Nd2InGe2 (P4/mbm): theory against experiment

Volume: calculated: r2SCAN 24.76 Å³/atom | measured: 24.30 Å³/atom (diffraction)